Computed values

Calculations on BIn5N6 in P31m with PET-OMat-S+D3(BJ) (machine-learned potential) yield a shear modulus (Hill average) of 64.75 GPa, a Young's modulus (Hill average) of 169.3 GPa, an elastic constant C11 of 230.1 GPa, an elastic constant C12 of 113.8 GPa, an elastic constant C13 of 91.06 GPa and an elastic constant C33 of 263.9 GPa.
With PBEsol, we obtain for GaIn2N3 in P3m1 a shear modulus (Hill average) of 60.91 GPa, a Young's modulus (Hill average) of 160.5 GPa, an elastic constant C11 of 240.6 GPa, an elastic constant C12 of 100.1 GPa, an elastic constant C13 of 86.97 GPa and an elastic constant C33 of 293.7 GPa.
With MACE-MPA-0 (machine-learned potential), we obtain for Cu2In2O5 in P63/mmc a shear modulus (Hill average) of 25.44 GPa, a Young's modulus (Hill average) of 71.46 GPa, an elastic constant C11 of 187.5 GPa, an elastic constant C12 of 148.0 GPa, an elastic constant C13 of 93.45 GPa and an elastic constant C33 of 132.9 GPa.
With SevenNet-l3i5 (machine-learned potential), we obtain for CoFe2Pt in Pmmm a shear modulus (Hill average) of 87.80 GPa, a Young's modulus (Hill average) of 235.6 GPa, a Poisson's ratio (Hill average) of 0.342, a longitudinal speed of sound in a polycrystal of 5.466 km/s, a transverse speed of sound in a polycrystal of 2.681 km/s and an elastic Debye temperature of 387.0 K.
With PBE, we obtain for cubic germanium telluride in Fm-3m a shear modulus (Hill average) of 41.78 GPa, a Young's modulus (Hill average) of 97.81 GPa, an elastic constant C11 of 149.6 GPa, an elastic constant C12 of -0.58 GPa and an elastic constant C44 of 27.60 GPa. Experiment gives GeTe (R3m) a shear modulus of 20 GPa (resonant ultrasound spectroscopy at room temperature) and a Young's modulus of 50.9 GPa (resonant ultrasound spectroscopy at room temperature).
Calculations on kappa-AlCFe3 in Pm-3m with r²SCAN (remark: doubtful) yield a shear modulus (Hill average) of 89.66 GPa, a Young's modulus (Hill average) of 229.8 GPa, an elastic constant C11 of 355.0 GPa, an elastic constant C12 of 85.48 GPa, an elastic constant C44 of 67.87 GPa and a Poisson's ratio (Hill average) of 0.282.
Calculations on IrO4Ti in Pmmm with MACE-MPA-0 (machine-learned potential) yield a shear modulus (Hill average) of 63.87 GPa and a Young's modulus (Hill average) of 174.2 GPa.
Calculations on ScAuSn in F-43m (on the lattice of LuAuSn) with PET-OMAD-S (machine-learned potential) yield a shear modulus (Hill average) of 35.80 GPa, a Young's modulus (Hill average) of 91.27 GPa, an elastic constant C11 of 99.36 GPa, an elastic constant C12 of 51.62 GPa, an elastic constant C44 of 46.97 GPa and a Poisson's ratio (Hill average) of 0.275.
Calculations on In3GaAlSb5 in Cm with PET-MAD-S 1.6+D3(BJ) (machine-learned potential) yield a shear modulus (Hill average) of 23.19 GPa, a Young's modulus (Hill average) of 59.63 GPa, a Poisson's ratio (Hill average) of 0.286, a Vickers hardness (empirical estimate) of 3.501 GPa, a longitudinal speed of sound in a polycrystal of 3.767 km/s and a transverse speed of sound in a polycrystal of 2.063 km/s.
With PET-OMAD-S (machine-learned potential), we obtain for niobium pentoxide (Nb2O5) in Pmmn a shear modulus (Hill average) of 49.65 GPa, a Young's modulus (Hill average) of 134.6 GPa, a Poisson's ratio (Hill average) of 0.355, a longitudinal speed of sound in a polycrystal of 6.987 km/s, a transverse speed of sound in a polycrystal of 3.313 km/s and an elastic Debye temperature of 461.1 K. In the lab, Nb2O5 (P2/m) shows a shear modulus of 58.5 GPa (polycrystal, 295 K, sonic resonance) and a Poisson's ratio of 0.32 (polycrystal, 295 K, sonic resonance). In the lab, Nb2O5 (phase not stated) shows a Young's modulus of 171 GPa (ceramic, 298 K, extrapolated to zero porosity).
With PET-OMAD-S (machine-learned potential), we obtain for Na2HfMoO6 in R3 a shear modulus (Hill average) of 61.71 GPa, a Young's modulus (Hill average) of 158.7 GPa, an elastic constant C11 of 225.5 GPa, an elastic constant C12 of 75.14 GPa, an elastic constant C13 of 79.65 GPa and an elastic constant C33 of 195.4 GPa.
With PET-OMAD-S (machine-learned potential), we obtain for ZrWC in P3m1 a shear modulus (Hill average) of 76.29 GPa, a Young's modulus (Hill average) of 204.4 GPa, an elastic constant C11 of 372.0 GPa, an elastic constant C12 of 118.2 GPa, an elastic constant C13 of 138.5 GPa and an elastic constant C33 of 375.0 GPa.
With PET-OMAD-S (machine-learned potential), we obtain for ZrTi6N7 in R-3m a shear modulus (Hill average) of 158.4 GPa, a Young's modulus (Hill average) of 397.1 GPa, an elastic constant C11 of 467.2 GPa, an elastic constant C12 of 151.7 GPa, an elastic constant C13 of 187.8 GPa and an elastic constant C33 of 426.9 GPa.
Calculations on Hg5Se2Te3 in Cm with MACE-MPA-0+D3(BJ) (machine-learned potential) yield a shear modulus (Hill average) of 11.94 GPa and a Young's modulus (Hill average) of 32.58 GPa.
Calculations on Pb4SeTe3 in P4/mmm with PBE yield a shear modulus (Hill average) of 25.66 GPa, a Young's modulus (Hill average) of 63.72 GPa, an elastic constant C11 of 74.53 GPa, an elastic constant C12 of 42.98 GPa, an elastic constant C13 of 6.93 GPa and an elastic constant C33 of 107.2 GPa.
With SevenNet-0 (machine-learned potential), we obtain for HfNbN2 in P-6m2 a shear modulus (Hill average) of 95.70 GPa, a Young's modulus (Hill average) of 258.8 GPa, an elastic constant C11 of 368.5 GPa, an elastic constant C12 of 231.2 GPa, an elastic constant C13 of 231.4 GPa and an elastic constant C33 of 541.1 GPa.
With SevenNet-l3i5+D3(BJ) (machine-learned potential), we obtain for GaIn3Se2Te2 in P3m1 a shear modulus (Hill average) of 8.18 GPa, a Young's modulus (Hill average) of 21.96 GPa, an elastic constant C11 of 45.19 GPa, an elastic constant C12 of 23.08 GPa, an elastic constant C13 of 14.36 GPa and an elastic constant C33 of 26.66 GPa.
Calculations on As2O9Si3 in P63/m with MACE-MPA-0+D3(BJ) (machine-learned potential) yield a shear modulus (Hill average) of 29.07 GPa, a Young's modulus (Hill average) of 68.90 GPa, an elastic constant C11 of 110.9 GPa, an elastic constant C12 of 3.81 GPa, an elastic constant C13 of 20.96 GPa and an elastic constant C33 of 40.44 GPa.
With PET-OMat-S (machine-learned potential), we obtain for germanium (Ge) a shear modulus (Hill average) of 41.73 GPa, a Young's modulus (Hill average) of 100.1 GPa, an elastic constant C11 of 95.86 GPa, an elastic constant C12 of 35.36 GPa, an elastic constant C44 of 51.77 GPa and a Poisson's ratio (Hill average) of 0.200. Experimentally, it has a shear modulus of 53.82 GPa (cubic, 298 K), a Young's modulus of 138 GPa, a C11 of 129 GPa (diamond), a C12 of 48 GPa (cubic, single crystal, 298 K), a C44 of 67 GPa (single crystal, 293 K, ultrasonic) and a Poisson's ratio of 0.207 (isotropic average of measured elastic constants).
With MACE-MPA-0 (machine-learned potential), we obtain for HfO4Ta in P21/c a shear modulus (Hill average) of 62.72 GPa, a Young's modulus (Hill average) of 171.6 GPa, an energy relative to the R-3m structure of -88.25 meV/atom, a Poisson's ratio (Hill average) of 0.368, a longitudinal speed of sound in a polycrystal of 5.618 km/s and a transverse speed of sound in a polycrystal of 2.570 km/s.
With PET-OMat-S (machine-learned potential), we obtain for CCr3N4Ta2 in Amm2 a shear modulus (Hill average) of 197.9 GPa, a Young's modulus (Hill average) of 485.8 GPa, a Poisson's ratio (Hill average) of 0.227, a longitudinal speed of sound in a polycrystal of 7.336 km/s, a transverse speed of sound in a polycrystal of 4.358 km/s and an elastic Debye temperature of 682.3 K.
With PET-OMat-S (machine-learned potential), we obtain for GeRu4Si3 in R3 a shear modulus (Hill average) of 82.87 GPa, a Young's modulus (Hill average) of 216.7 GPa, an elastic constant C11 of 321.0 GPa, an elastic constant C12 of 133.2 GPa, an elastic constant C13 of 110.7 GPa and an elastic constant C33 of 335.4 GPa.
Calculations on seifertite (SiO2) in Pbcn with r²SCAN yield a shear modulus (Hill average) of 238.0 GPa, a Young's modulus (Hill average) of 575.7 GPa, a Poisson's ratio (Hill average) of 0.209, a longitudinal speed of sound in a polycrystal of 12.21 km/s and a transverse speed of sound in a polycrystal of 7.404 km/s. As measured, SiO2 (P3121) has a transverse speed of sound of 4.09 km/s (295 K, Voigt-Reuss-Hill average of measured elastic constants). As measured, SiO2 (amorphous) has a shear modulus of 31.5 GPa (fused silica fibre) and a longitudinal speed of sound of 5.93 km/s. As measured, SiO2 (amorphous, fused quartz) has a Young's modulus of 73 GPa. As measured, SiO2 (amorphous, vitreous) has a Poisson's ratio of 0.17 (298 K).
Calculations on wurtzite GaAs in P63mc with PBE yield a shear modulus (Hill average) of 39.93 GPa, a Young's modulus (Hill average) of 98.16 GPa, an elastic constant C11 of 119.6 GPa, an elastic constant C12 of 37.56 GPa and an elastic constant C13 of 22.87 GPa. Measurements on GaAs (F-43m) find a Young's modulus of 119 GPa (single crystal). Measurements on GaAs (phase not stated) find a shear modulus of 46.6 GPa (isotropic average).
With PET-MAD-S 1.6 (machine-learned potential), we obtain for rocksalt lutetium monosulfide in Fm-3m a shear modulus (Hill average) of 53.84 GPa, a Young's modulus (Hill average) of 138.0 GPa, an elastic constant C11 of 266.0 GPa, an elastic constant C12 of 25.11 GPa, an elastic constant C44 of 29.24 GPa and a Poisson's ratio (Hill average) of 0.282.
Calculations on hcp technetium with SevenNet-l3i5 (machine-learned potential) yield a shear modulus (Hill average) of 54.03 GPa, a Young's modulus (Hill average) of 152.7 GPa, an elastic constant C11 of 360.7 GPa, an elastic constant C12 of 266.0 GPa, an elastic constant C13 of 243.9 GPa and an elastic constant C33 of 397.7 GPa. Experimentally, Tc (P63/mmc) has a shear modulus of 123 GPa (hcp, polycrystal, 298 K) and a Young's modulus of 322 GPa (hcp).
With r2SCAN+rVV10, we obtain for zinc-blende SiGe in F-43m a shear modulus (Hill average) of 63.78 GPa, a Young's modulus (Hill average) of 153.6 GPa, an elastic constant C11 of 150.4 GPa, an elastic constant C12 of 54.40 GPa and an elastic constant C44 of 77.14 GPa.
Calculations on Ge3Ni8Si5 in Pm with PET-OMat-S (machine-learned potential) yield a shear modulus (Hill average) of 57.61 GPa, a Young's modulus (Hill average) of 153.5 GPa, a Poisson's ratio (Hill average) of 0.332, a longitudinal speed of sound in a polycrystal of 5.814 km/s, a transverse speed of sound in a polycrystal of 2.917 km/s and an elastic Debye temperature of 417.6 K.
With PET-OMat-S (machine-learned potential), we obtain for Al2Ga3P2Sb3 in Cm a shear modulus (Hill average) of 34.07 GPa, a Young's modulus (Hill average) of 84.94 GPa, a Poisson's ratio (Hill average) of 0.247, a Vickers hardness (empirical estimate) of 5.144 GPa, a longitudinal speed of sound in a polycrystal of 4.793 km/s and a transverse speed of sound in a polycrystal of 2.779 km/s.
With MACE-MPA-0 (machine-learned potential), we obtain for AlO6Sc3 in R3 a shear modulus (Hill average) of 89.79 GPa, a Young's modulus (Hill average) of 230.6 GPa, an elastic constant C11 of 320.7 GPa, an elastic constant C12 of 142.5 GPa, an elastic constant C13 of 104.3 GPa and an elastic constant C33 of 270.0 GPa.
Calculations on CuPd2Sn in Pmm2 with MACE-MPA-0 (machine-learned potential) yield a shear modulus (Hill average) of 33.13 GPa, a Young's modulus (Hill average) of 91.16 GPa, a Poisson's ratio (Hill average) of 0.376, a longitudinal speed of sound in a polycrystal of 4.020 km/s, a transverse speed of sound in a polycrystal of 1.792 km/s and an elastic Debye temperature of 239.4 K.
Calculations on Hf4CNS2 in P-31m with MACE-MPA-0 (machine-learned potential) yield a shear modulus (Hill average) of 101.2 GPa, a Young's modulus (Hill average) of 253.8 GPa, a highest zone-centre vibration of the computed cell of 512.5 cm⁻¹ and an energy relative to the P-3m1 order of -11.41 meV/atom.